Calculated properties

Q: What does DFT-PBEsol give for TaNbCr4Mo2 (P-4m2)?
A: The heat of formation is 0.07 eV/atom.

Task: estimate the DFT-HSE06 result for KZn2I5 (C2).
Answer: mass per unit volume 3.826 g/cm^3, ⟨dNN⟩ 2.730 Å, length of lattice vector a 13.45 Å, cell parameter along the b axis 6.032 Å, c-axis length 8.620 Å and interaxial angle β in the conventional cell 93.45 degrees

Q: What does mBJ give for Rb2PdH6 (Fm-3m)?
A: The average electron effective mass is 1.11 m₀.

Q: What does DFT (LDA) give for ScPtCuTl (F-43m)?
A: The heat of formation is -0.47 eV/atom.

Q: What does DFT-r2SCAN give for Mg2GeO4 (I-42d)?
A: The polycrystalline shear modulus in the Voigt-Reuss-Hill approximation is 40.81 GPa, the Young's modulus (Voigt–Reuss–Hill average) is 107.6 GPa, the single-crystal elastic constant C11 is 122.4 GPa, the single-crystal elastic constant C12 is 89.95 GPa and the single-crystal elastic constant C13 is 79.94 GPa.
Experiment gives Mg2GeO4 (spinel, Fd-3m) a shear modulus of 110 GPa (single crystal, 298 K).

Q: What does PET-OMat-S (machine-learned potential) give for K4Cd4As2BiSb (I4mm) (-1.2% biaxial strain in the (110) plane)?
A: The V/N is 31.0 Å³ per atom.

Q: What does DFT-r2SCAN give for Nb4Co3PtSi8 (I-42m)?
A: The heat of formation is -0.51 eV/atom.

Q: What does SevenNet-0 (machine-learned potential) give for PtAuO2 (P2/m)?
A: The V/N is 14.6 Å³ per atom.

Task: estimate the GFN1-xTB (tight binding) result for alpha-Sn (Fd-3m).
Answer: V/N 34.4 Å³ per atom
Experiment gives it a volume of 34.19 Å³/atom (diffraction).

Q: What does r2SCAN+D3(BJ)-ATM give for C2H6Hg (P21/c) (+1.12% shear strain between [001] and [010])?
A: The average electron effective mass is 0.80 m₀.

Task: estimate the DFT-r2SCAN result for WMo2 (P-1).
Answer: largest Mo–ligand distance in the first coordination shell 2.742 Å

Q: What does rVV10 give for Ba2Sr2PbGeS8 (Pm)?
A: The calculated band gap is 1.47 eV.

Task: estimate the PBEsol+DMFT result for CaFePdSi2 (I-4m2).
Answer: max. long-lived d moment (PM state) 0.420 Bohr magnetons, largest unscreened (instantaneous) d-shell local moment 1.782 Bohr magnetons and QP mass enhancement 1.364

Q: What does DFT-PBEsol give for Mn2IrCo2PdGa2 (P-4m2)?
A: The magnetization M is 1.13 Bohr magnetons per atom.

Q: What does DFT-PBEsol give for ScMnPb (P4/nmm)?
A: The mass per unit volume is 8.626 g/cm^3, the ⟨dNN⟩ is 2.812 Å, the length of lattice vector a is 4.107 Å, the c-axis length is 7.008 Å and the average distance from the Pb site to its 9 nearest neighbors is 2.862 Å.

Q: What does PET-MAD-S 1.6 (machine-learned potential) give for In4Ga2AlP7 (R3m) (+1% uniaxial strain along [1-100])?
A: The V/N is 23.5 Å³ per atom.

Task: estimate the DFT-PBEsol result for PdAg2Se (Cmcm) (-2.25% biaxial strain in the (001) plane, other dimensions held).
Answer: calculated band gap 0.00 eV

Q: What does r2SCAN+rVV10 give for NbPt2Se4Te2 (Cm) (-0.5% uniaxial strain along [010])?
A: The length of lattice vector a is 19.14 Å, the cell parameter along the b axis is 3.685 Å, the c-axis length is 6.070 Å, the mass per unit volume is 8.179 g/cm^3, the ⟨dNN⟩ is 2.548 Å and the shortest Se–neighbor distance in the first coordination shell is 2.445 Å.

Task: estimate the MVS result for Zn2Hg2SSe3 (P3m1) (on the lattice of Cd2Hg2SSe3).
Answer: calculated band gap 1.03 eV

Q: What does MN15-L give for L12 Fe3Ga (Pm-3m) (-2.25% uniaxial strain along [111], other dimensions held)?
A: The magnetization M is 1.92 Bohr magnetons per atom.

Q: What does PET-OMat-S (machine-learned potential) give for Rh4Co5Ni (P-6m2)?
A: The V/N is 12.4 Å³ per atom.

Q: What does DFT-PBEsol give for Sc7Ni2Te2 (Imm2) (-3% uniaxial strain along [100])?
A: The V/N is 20.5 Å³ per atom.

Task: estimate the CHGNet 0.3.0 (machine-learned potential) result for W2Mo (Cmcm).
Answer: V/N 16.1 Å³ per atom

Task: estimate the DFT-HSE06 result for MgV2O5 (Cmcm) (+2.25% shear strain between [001] and [100]).
Answer: magnetization M 0.25 Bohr magnetons per atom